Within PET-OMat-S (machine-learned potential), LaLuO3 (lanthanum lutetium oxide) (space group #187) is found to have a bulk modulus of 104 GPa. Within r2SCAN, bcc Cr is found to have an average volume per atom of 11.2 Å^3/atom. Experimentally, it has a volume of 11.99 Å³/atom (diffraction). Within PBEsol, Nb2SC MAX phase is found to have a phonon-limited basal-plane resistivity at room temperature of 21.89 μΩ·cm, a c-axis resistivity due to electron-phonon scattering at room temperature of 66.14 μΩ·cm, an EPC constant λ of 0.650 and an electron mean free path at room temperature of 4.649 nm. Within PBE, Zr3Si (space group Pm-3m) is found to have a density of states N(E) averaged over approximately E_F ± 0.2 eV of 1.011 states/eV per atom and a mean Fermi velocity ⟨v_F⟩ of 3.698 10⁵ m/s. B1 ZrN (at 7.5 GPa) was studied in PBEsol, where its ρ(300 K) equals 10.1 μΩ·cm. In experiments on ZrN (rock-salt, Fm-3m) at ambient pressure, the resistivity is 13.6 μΩ cm (bulk, approximate). zinc-blende AlP (space group #216) (+2.4% biaxial strain in the (001) plane) was studied in PBEsol on HSE06 bands + SOC, where its isotropic average of the electron mobility at room temperature equals 572.1 cm² V⁻¹ s⁻¹, its μ_n (∥ strain plane, avg., 300 K) equals 721.2 cm² V⁻¹ s⁻¹, its out-of-plane electron mobility at room temperature under in-plane strain equals 274.0 cm² V⁻¹ s⁻¹, its p-type carrier mobility at room temperature (orientational average) equals 270.7 cm² V⁻¹ s⁻¹, its hole mobility at room temperature averaged over directions in the strained plane equals 223.4 cm² V⁻¹ s⁻¹ and its μ_h,⊥ (⊥ to strained plane, T = 300 K) equals 365.2 cm² V⁻¹ s⁻¹. Experimentally, unstrained AlP (zincblende, F-43m) has an electron mobility of 80 cm²/(V s) (300 K, high-purity). intermetallic TiMo3 (space group #123) was studied in r2SCAN, where its Debye temperature from elastic wave velocities equals 375.9 K. HfTiGe2Si2 (space group F222) was studied in PET-MAD-S 1.6 (machine-learned potential) (remark: without LO-TO splitting), where its highest phonon wavenumber at q = 0 (without LO–TO splitting) equals 357 cm^-1. α-NaFeO2-type KBiS2 (on the lattice of TlBiS2) was studied in GLLB-SC, where its calculated direct band gap equals 3.112 eV. Experiment gives unstrained KBiS2 (alloy, Fm-3m) a band gap of 1.23 eV (diffuse reflectance). vacancy-ordered double perovskite Cs2TeI6 (at 1 GPa) was studied in r2SCAN, where its average volume per atom equals 43.5 Å^3/atom. Within PET-OMat-S (machine-learned potential), intermetallic AgSn3 (space group #139) is found to have an average volume per atom of 25.3 Å^3/atom. Within PBEsol, Pd (at 2 GPa) is found to have a density of states N(E) averaged over approximately E_F ± 0.2 eV of 2.097 states/eV per atom, a mean Fermi velocity ⟨v_F⟩ of 2.989 10⁵ m/s, a Hill-averaged shear modulus G_H of 55.47 GPa, an isotropic Young's modulus in the Voigt–Reuss–Hill (VRH) scheme of 153.2 GPa, an elastic stiffness c11 of 257.5 GPa and an elastic stiffness c12 of 192.9 GPa. As measured, Pd (Fm-3m) at ambient pressure has a shear modulus of 43 GPa (polycrystal, coarse-grained, fully dense), a Young's modulus of 117 GPa (99.5% purity), a C11 of 234.1 GPa (0 K, adiabatic) and a C12 of 173 GPa (single crystal, 298 K). intermetallic SnIn2 (space group #225) was studied in LDA, where its calculated band gap equals 0.00 eV. RbYS2 (space group R-3m) (-2% biaxial strain in the (0001) plane) was studied in PBEsol, where its average volume per atom equals 25.7 Å^3/atom. In experiments on unstrained RbYS2 (R-3m), the volume is 26.95 Å³/atom (302 K, diffraction). ordered Ga0.5Al0.5P (space group #160) was studied in PBEsol, where its harmonic mean of the directional hole effective masses equals 0.261 m₀, its Hill-averaged shear modulus G_H equals 49.11 GPa, its isotropic Young's modulus in the Voigt–Reuss–Hill (VRH) scheme equals 123.7 GPa, its elastic stiffness c11 equals 160.3 GPa and its elastic stiffness c12 equals 53.18 GPa. rhombohedral Al4C3 (+1.6% uniaxial strain along [0001]) was studied in LDA, where its strain energy per atom equals 3.203 meV/atom and its uniaxial stress (tension positive) equals 5.704 GPa.